According to PBEsol, hexagonal TaInSe<sub>2</sub> in P-6m2, no. 187 has a unit cell dimension a of 3.391 Å, a lattice parameter c of 9.241 Å, a mass density of 8.187 g cm⁻³, a mean nearest-neighbour distance of 2.667 Å and a minimum nearest-neighbour distance of 2.573 Å.
At the SevenNet-l3i5 (machine-learned potential) level, orthorhombic ordered Mg<sub>0.4</sub>Zn<sub>0.6</sub>O in Imm2, no. 44 shows an incompressibility of 123 GPa.
At the rSCAN level, sulfur substituting for nitrogen (site 2 of 2) in monoclinic ScAl<sub>5</sub>N<sub>6</sub> in C2/m, no. 12 (substitution level 1/18) (remark: doubtful) shows a total spin moment m<sub>s</sub> of the cell of 0.187 Bohr magnetons and a highest spin magnetic moment among all atomic sites of 0.053 Bohr magnetons.
According to r2SCAN+D3(BJ)-ATM, a neutral W-on-Nb antisite in NbWMo in P3m1 (27-atom cell) has a DOS within ~0.4 eV of E<sub>F</sub> of 0.444 states/eV per atom.
At the PBE level, the orthorhombic HfTiN(010) surface in Cmmm, no. 65 (11.2 Å slab) shows a DOS within ~0.2 eV of E<sub>F</sub> of 0.821 states/eV per atom.
Measurements on CsPbCl3 (Pnma) find a density of 4.24 g/cm³ (orthorhombic, 298 K) and a = 7.914 Å (powder XRD, on the paper's own axes). According to PBEsol, orthorhombic cesium lead chloride in Pnma, no. 62 has a mass density of 4.587 g cm⁻³, a mean nearest-neighbour distance of 2.938 Å, a unit cell dimension a of 9.185 Å, a lattice parameter b of 4.399 Å, a lattice parameter c of 16.00 Å and a mean nearest-neighbour distance of Cl of 2.836 Å.
According to LDA, a neutral Si-on-Co antisite in CoNiSi4 in Pmmn (24-atom cell, from the pure elements) (remark: doubtful: it includes the strain energy of another functional's geometry) has a defect formation energy of 3.7 eV.
According to SevenNet-0 (machine-learned potential), ScAl2GaO6 in R3 has an E<sub>f</sub> of -2.8 eV/atom.
At the LDA level, the (001) surface of Pt2Mo-type VNi2 in Immm (3.8 Å film) shows a surface energy γ of 3.7 J/m².
At the PBE level, a neutral oxygen vacancy in cubic yttrium oxide (in the oxygen-rich limit, using a cell of 40 atoms) shows a defect formation energy of 6.5 eV.
According to LDA, a neutral tin vacancy in hexagonal MoSn<sub>2</sub> in P6<sub>2</sub>22, no. 180 (27-atom supercell) has an average displacement of first-nearest-neighbor atoms away from the defect site of -0.100 Å and a maximum host-atom displacement of 0.425 Å.
At the PET-OMat-S (machine-learned potential) level, monoclinic BiSbSTe<sub>2</sub> in Pm, no. 6 (remark: without LO-TO splitting) shows a highest phonon wavenumber at q = 0 (without LO–TO splitting) of 228 1/cm.
According to MACE-MPA-0 (machine-learned potential), the orthorhombic ordered Mg<sub>0.8</sub>Zn<sub>0.2</sub>O(001) surface in Immm, no. 71 (14.9 Å slab) has a surface energy γ of 2.0 J/m².
At the PBEsol level, a (0001) film of AuAg3 (about 7 Å thick) (remark: doubtful) shows a DOS within ~0.2 eV of E<sub>F</sub> of 0.481 states/eV per atom.
At the LDA+U level, a neutral Cu interstitial in AgFeMo2O8 in P2 (24-atom cell) (remark: not the ground state) shows a total spin moment m<sub>s</sub> of the cell of 9 Bohr magnetons and a highest spin magnetic moment among all atomic sites of 4.088 Bohr magnetons.
According to r2SCAN, tetragonal HfPd<sub>2</sub> in I4/mmm, no. 139 ((001) biaxial strain, ε<sub>∥</sub> = +2.4%) has a DOS within ~0.4 eV of E<sub>F</sub> of 0.510 states/eV per atom.
According to PET-OMat-S (machine-learned potential), calcium substituting for barium in trigonal barium antimonate in P-31m, no. 162 (substitution level 1/6) has a substitution energy of 0.7 eV.
According to rVV10, a free-standing 2D crystal of monoclinic TiSnSe<sub>4</sub> in P2/m, no. 10 (1L nanosheet) has a DOS within ~0.2 eV of E<sub>F</sub> of 0.256 states/eV per atom.
At the PBEsol level, the orthorhombic Cs<sub>3</sub>BrI<sub>2</sub>(100) surface in Cmmm, no. 65 (12.6 Å slab) shows a mean nearest-neighbour distance of 3.752 Å, a slab thickness between the outermost nuclei of 9.595 Å and a minimum nearest-neighbour distance of 3.685 Å.
At the MACE-MPA-0 (machine-learned potential) level, B20 CoGe in P213 shows a volume of 12 Å^3/atom.
At the optB88-vdW level, the (111) surface of delta-TiH2 in Fm-3m (10.2 Å film) shows a DOS within ~0.2 eV of E<sub>F</sub> of 0.743 states/eV per atom.
According to r2SCAN, the cubic YTh<sub>3</sub>(111) surface in Pm-3m, no. 221 (8.6 Å slab) has a mean nearest-neighbour distance of 3.490 Å, a slab thickness between the outermost nuclei of 5.673 Å and a minimum nearest-neighbour distance of 3.478 Å.
At the SevenNet-0 (machine-learned potential) level, orthorhombic Cd<sub>3</sub>F<sub>2</sub>BrCl<sub>3</sub> in Fmm2, no. 42 shows a volume of 29 Å^3/atom.
According to r2SCAN+D3(BJ), 1T-titanium diselenide in P-3m1, no. 164 has an E<sub>f</sub> of -1.3 eV/atom.
According to optB88-vdW, hexagonal HfMoN<sub>2</sub> in P-6m2, no. 187 has a DOS within ~0.4 eV of E<sub>F</sub> of 0.282 states/eV per atom.
At the LAK level, trigonal CaZn<sub>2</sub>Sb<sub>2</sub> in P-3m1, no. 164 (remark: doubtful: the cell isn't fully relaxed) shows a DOS within ~0.4 eV of E<sub>F</sub> of 0.027 states/eV per atom.
When bulk ZnO (zinc blende, F-43m) is measured, the band gap is 3.27 eV. According to GLLB-SC, the cubic zinc oxide(110) surface in F-43m, no. 216 (11.3 Å slab) has a calculated direct band gap of 2.692 eV.
At the optB86b-vdW level, a (100)-oriented film of Cu<sub>3</sub>In<sub>2</sub>AlO<sub>6</sub> (approximately 14 Å thick, indexed in the unit cell of the ordered structure) shows a conduction band minimum below the vacuum level of 5.7 eV.
Measurements on undoped In0.5Ga0.5As (alloy, F-43m) find a band gap of 0.81 eV. At the HSE06 level, a neutral native arsenic interstitial in trigonal ordered In<sub>0.5</sub>Ga<sub>0.5</sub>As in P3m1, no. 156 (36-atom supercell) (remark: doubtful) shows a calculated width of the largest electronic gap close to E<sub>F</sub> of 0.255 eV, a calculated energy gap between occupied and unoccupied states of 0.255 eV and a total spin moment m<sub>s</sub> of the cell of 1.008 Bohr magnetons.
According to LDA, a neutral Ge-on-Sn antisite in SnGeO2 in P4/nmm (32-atom cell, from the pure elements) has a defect formation energy of 0.2 eV.
According to optB88-vdW, monoclinic HfZr<sub>2</sub>TiTe<sub>8</sub> in P2/m, no. 10 has an E<sub>f</sub> of -0.9 eV/atom.
At the AM05 level, the tetragonal NiZrP<sub>2</sub>(100) surface in P4/nmm, no. 129 (5.4 Å slab) shows a calculated band-gap energy of 0.0 eV.